formula & space group & case & functional & remark & result & experiment \\
\hline
NaSrAs & P-62m, #189 & (10-10) facet, film 13.5 angstroms in thickness & PBE0@PBE & - & computed direct gap Eg,dir 1.692 eV & - \\
BaSeS3 & P21/m, #11 & (001) facet, film 6.8 angstroms in thickness & PBE+D3(BJ) & - & E_vac − E_VBM 4.7 eV & - \\
Cr2TaNbO8 & Imm2, #44 & - & HSE03 & doubtful: it includes the strain energy of another functional's geometry & ΔH_mix relative to CrTaO4 (I41md) and CrNbO4 (I41md) 0.213 meV per atom & - \\
Zr2CS MAX phase & P63/mmc, #194 & (11-20) facet, film 5.1 angstroms in thickness & PBE & - & avg. NN distance rNN 2.332 Å; extent of the slab's atomic coordinates along the surface normal 3.920 Å; shortest nearest-neighbor distance 2.200 Å & - \\
NaSi2N3 & Cmc21, #36 & Cd_Na, x_Cd = 16.7% & r2SCAN & - & lattice parameter a 9.477 Å; lattice parameter b 5.514 Å; c 4.895 Å; average bond length at the dopant site (5 nearest neighbors) 2.597 Å; per-atom volume change ΔV/V0 1.270 % & - \\
Al2PAs & P-4m2, #115 & neutral Va_As (site 2 of 2), calculated in a cell of 24 atoms & HSE06+D3(BJ) & - & computed gap between the highest occupied and lowest unoccupied levels 0.000 eV & - \\
Hf2TiCN2 & Imm2 & - & PBE & - & lattice parameter a 3.174 Å; lattice parameter b 4.507 Å; c 9.509 Å & - \\
GeSb2Se4 & R-3m, #166 & (11-20) facet, film 3.8 angstroms in thickness & PBEsol & - & E_vac − E_VBM 5.2 eV & - \\
HfTa2Si6 & C222, #21 & neutral Va_Si (10-fold site), vs. pure elements, 36 atoms/cell & PBEsol & - & energy of formation 3.0 eV & - \\
BiSbSeTe2 & - & Zn substituting for Sb in a sheet, 25% Zn & PBE & doubtful: the moment doesn't fit the electron count, so bands are partly filled on this k-mesh & net spin magnetization integrated over the cell 0.775 μ_B; max. atomic spin moment ms 0.063 μ_B & - \\
Sb2SeTe2 & R3m, #160 & atomically thin sheet, 2-layer & PBE+D3 & - & computed direct gap Eg,dir 0.434 eV & bulk Sb2SeTe2 (R-3m): band gap 0.34 eV (296 K, optical transmission) \\
MoWSi4 & P4/nmm & - & PBE & - & lattice parameter a 3.227 Å; c 15.75 Å; density ρ 7.942 g/cm3; avg. NN distance rNN 2.608 Å; shortest nearest-neighbor distance 2.592 Å & - \\
CoNiCu & I4mm, #107 & - & PBEsol & - & total magnetic moment per atom 0.7 μB/atom & - \\
2H-WS2 & P63/mmc, #194 & atomically thin sheet, 1 monolayer & HSE06@PBE & - & E_vac − E_VBM 5.9 eV & WS2 (R3m): ionisation energy 5.74 eV (film, 1 layer) \\
CoNiSi4 & R-3m & (11-20) surface, 7.6 Å film & revPBE & - & E_vac − EF 4.7 eV & - \\
stannite-type Cu2ZnGeSe4 & - & Mg_Cu, 1-in-8 replacement & PBE & - & substitutional energy -1.3 eV & - \\